First-principles data

At the r2SCAN level, matlockite-type BaFI (P4/nmm) (-2.25% uniaxial strain along [110], other dimensions held) (remark: without LO-TO splitting) shows a highest zone-center phonon frequency of 253 cm⁻¹.
At the PBE level, cubic Ge3N4 (germanium(IV) nitride) (Fd-3m, #227) (on the lattice of Si3N4) (remark: without LO-TO splitting) shows a highest zone-center phonon frequency of 1064 cm⁻¹.
At the PBE+D3(BJ) level, rhombohedral Sb2Te3 (antimony(III) telluride) (R-3m, #166) (at 1 GPa) (remark: without LO-TO splitting) shows a highest zone-center phonon frequency of 170 cm⁻¹. When Sb2Te3 (rhombohedral, R-3m) at ambient pressure is measured, the highest zone-centre phonon is 165 cm⁻¹ (Raman spectroscopy).
According to PET-OMat-S (machine-learned potential), monoclinic IrNiGe2 (P21/m, #11) (remark: without LO-TO splitting) has a highest zone-center phonon frequency of 262 cm⁻¹.